First-principles data

Calculations on a 2D slab of PbSn₃S₂Se₂ (+0.75% equibiaxial in-plane strain) with optB88-vdW yield a computed direct gap Eg,dir of 1.303 eV.
With PBE0@PBE, we obtain for CdZnSeTe [P3m1] (-1% biaxial strain parallel to (112̄0)) a computed direct gap Eg,dir of 1.628 eV.
With PBE0@PBE, we obtain for a 2D slab of ZrHf₃Se₈ (+0.75% equibiaxial in-plane strain) a computed direct gap Eg,dir of 2.177 eV.
With GGA-PBE, we obtain for SnTiCa₂O₆ [R3m] (constrained to the Pb₂TiSnO₆ lattice) a computed direct gap Eg,dir of 2.877 eV.
Calculations on Al₂InGa₂N₅ [R3m] (-1% biaxial strain parallel to (0001)) with DFT-LDA yield a computed direct gap Eg,dir of 2.423 eV.
Calculations on Ti₂CaBaO₆ [P4/mmm] with HSEsol yield a computed direct gap Eg,dir of 3.530 eV.
With HSE06 hybrid DFT, we obtain for InYN₂ [R3̄m] (constrained to the ScInN₂ lattice) a computed direct gap Eg,dir of 4.031 eV.
With r2SCAN meta-GGA, we obtain for GeC3O8 [C2] a computed direct gap Eg,dir of 4.654 eV.
Calculations on HfGeSi2O8 [Pmmm] (+3.6% uniaxial strain along [100]) with HSE06@PBE yield a computed direct gap Eg,dir of 3.401 eV.
With GW (G0W0 from PBEsol), we obtain for SnHf₃O₈ [P2/m] (under 3 GPa) a computed direct gap Eg,dir of 4.727 eV.
Calculations on NbTaLi₂O₆ [C2] (-1.5% biaxial strain parallel to (001)) with GGA-PBE yield a computed direct gap Eg,dir of 3.871 eV.
Calculations on HInO₂ [Pmn2₁] with B3LYP yield a computed direct gap Eg,dir of 3.991 eV. In the lab, HInO2 (Pmn21) shows an optical gap of 3.7 eV (at an unstated temperature, by diffuse reflectance, on a powder).
Calculations on TiSiO₄ [Cmmm] with B3LYP yield a computed direct gap Eg,dir of 2.990 eV.
With rVV10, we obtain for GeSb2SeTe3 [R3m] (-0.5% biaxial strain in the (0001) plane) a computed direct gap Eg,dir of 0.194 eV.
With PBE0@PBE, we obtain for GeSi3O8 [Cmmm] a computed direct gap Eg,dir of 6.695 eV.
With HSE06+D3(BJ), we obtain for AuRb [Pm3̄m] (constrained to the CsAu lattice) a computed direct gap Eg,dir of 2.025 eV.